DFT results

Formula & Space group & Case & Method & Remark & Result & experiment \\
\hline
wurtzite ZnO & P63mc & +1.2% uniaxial strain along [0001] & r²SCAN & - & volume 11.9 Å3/atom & unstrained ZnO (P63mc): volume = 11.90 Å³/atom (298 K, diffraction) \\
B2 TiPd & - & - & EAM (force field) & - & volume 16.8 Å3/atom & volume = 16.08 Å³/atom (diffraction) \\
orthorhombic AlB$_3$N$_4$ & Imm2 & - & PBE+D3(BJ) & - & average electron effective mass 0.82 m_0 & - \\
tetragonal Cl3 Mg2 P1 Sn1 & P4/mmm, No. 123 & - & LDA & - & a 5.334 Å; unit cell dimension c 5.379 Å; density 3.306 g/cm3; average distance from each atom to its closest neighbor 2.667 Å & - \\
Ba8As4OH2 & I4/mmm & - & r²SCAN & - & volume 31.0 Å3/atom & - \\
Mo2SSe2Te & P3m1 & +4.5% shear strain between [11-20] and [0001] & PBE+D3(BJ) & without LO-TO splitting & highest-frequency Γ mode without LO–TO splitting 425 1/cm & - \\
monoclinic beryllium mercury zinc sulfide (BeHg$_3$Zn$_2$S$_6$) & Cm & - & GLLB-SC & - & harmonic average of the effective mass of holes over crystal directions 0.400 m_0 & - \\
monoclinic GaB$_3$N$_2$P$_2$ & Cm & - & GFN1-xTB (tight binding) & - & softest optical mode frequency at q = 0 (negative if unstable) 146.7 1/cm & - \\
monoclinic Fe$_4$OF$_7$ & Pc & - & PBE+U & - & computed band gap on the k-point mesh, which may exceed the true gap (0 if below 0.1 eV) 2.14 eV & - \\
monoclinic NiRu$_3$Al$_3$ intermetallic & Cm & - & PET-OMat-S (machine-learned potential) & - & softest optical mode frequency at q = 0 (negative if unstable) 116.5 1/cm & - \\
tetragonal barium indium niobium oxide (Ba$_2$InNbO$_6$) & P4/mmm & under an applied pressure of 6 GPa & GGA-PBE & - & a 4.120 Å; unit cell dimension c 8.368 Å; density 6.760 g/cm3; average distance from each atom to its closest neighbor 2.174 Å; minimum first-shell distance around In 2.060 Å; maximum distance from In to its first-shell neighbors 2.263 Å & - \\
cubic CeOSe & F$\bar{4}$3m & - & HSE06 & - & computed band-gap energy 2.04 eV & - \\